formula	space group	case	functional	result	observed
TlKCs2Cl6	Fm-3m	-	PET-MAD-S 1.6 (machine-learned potential)	average volume per atom 33.9 Å³/atom	-
Rh3Au	P-6m2	-	PET-OMat-S (machine-learned potential)	lowest optical-branch frequency at the BZ center (negative for an imaginary mode) 40.18 cm⁻¹	-
AuLu3O6	P-1	using the Lu3CuO6 cell parameters	HSE	calculated band gap Eg 3.90 eV	-
body-centered cubic V	-	-	HSE12	D(E) averaged from about 0.4 eV below to about 0.4 eV above EF 1.160 states/eV per atom	-
LiCdIrH6	F-43m	-	BLYP+D3(BJ)+SOC	calculated minimum direct energy gap 3.688 eV	-
Ta2WAl9	Fmmm	-	HSE	calculated band gap Eg 0.00 eV	-
GaSnAgF6	P312	-	PET-MAD-S 1.6 (machine-learned potential)	lowest optical-branch frequency at the BZ center (negative for an imaginary mode) -45.40 cm⁻¹	-
InTe	P-6m2	-	rVV10	average volume per atom 37.1 Å³/atom	InTe (Fm-3m): volume 29.22 Å³/atom (diffraction)